First-principles data

Compound	Space group	Case	experiment	Method	Result
PtHfSe2S2	P2/m, No. 10	-	-	r2SCAN+D4	magnetic moment per atom 0.00 μB per atom
Ga2GeTe4	P-3m1, No. 164	-	-	r2SCAN meta-GGA	atomic volume 32.0 Å³/atom
LiReIr4Zn2	P-6m2, No. 187	-	-	DFT (PBE)	formation energy -0.18 eV per atom
Cs2TeSe2	Imm2, No. 44	-	-	r2SCAN+rVV10, for one domain at 0 K	unsigned longitudinal piezoelectric modulus d in the c direction 321.7 pC/N
IrSbTe	P2_13, No. 198	-	-	r2SCAN, of the electrons alone, at long wavelengths	Δn 0.000; refraction index 4.207
lanthanum monosilicide (LaSi)	Cmcm, No. 63	-	LaSi (Pnma): formation enthalpy = -130 kJ/mol (298 K)	DFT (PBEsol)	formation energy -0.77 eV per atom
KAg3Se2	C2/m	-	optical gap = 1.0 eV (roughly, an indirect gap, at an unstated temperature, by UV–vis spectroscopy)	HSE06 hybrid DFT	calculated VBM–CBM gap 0.78 eV
Ca2RhH5	P4/mmm	-	-	r2SCAN meta-GGA	formation energy -0.58 eV per atom
Hf2Nb5Pt	P4/mmm	-	-	PBEsol with the coupling to phonons	electronic specific heat coefficient γ 34.04 mJ/(mol K²)
dithallium oxide (Tl2O)	P6_3/mmc, No. 194	-	Tl2O (R-3m): formation enthalpy = -179 kJ/mol	HSE06+D3	formation energy -0.45 eV per atom
PtBiSb	P2_13, No. 198	-	-	r2SCAN meta-GGA	density 11.94 g/cm^3; decomposition energy (negative if stable) 12 meV per atom; E_coh per atom 3.89 eV per atom; DOS at the Fermi level 0.18 per eV per atom
CsCo4P3	P4/mmm	-	-	DFT (PBEsol)	formation energy -0.64 eV per atom
TeF5	P1, No. 1	-	-	HSE06 hybrid DFT	calculated min. direct gap 5.58 eV
NiSiAs	Pbca, No. 61	-	-	r2SCAN meta-GGA	formation energy -0.23 eV per atom
ZrBr	R-3m	-	-	r2SCAN+rVV10	plasmonic quality factor −ε_1/ε_2 at 1550 nm 0.00; reflectance (1550 nm) 35 %; absolute reflectance anisotropy between polarizations at 1550 nm 6 points
Ir2ZnAl	Fm-3m, No. 225	element: Zn	-	PBEsol, harmonic	PBEsol rms displacement of Zn along one axis at 298 K 0.065 Å